First-principles data

formula, symmetry, measured, method, theoretical smallest valence-to-conduction band gap at the same k-point [eV]
Ga2AlN3, Cmc21, "Ga2AlN3 (alloy, P63mc): band gap = 4.09 eV (film, photoluminescence peak)", GLLB-SC, 4.229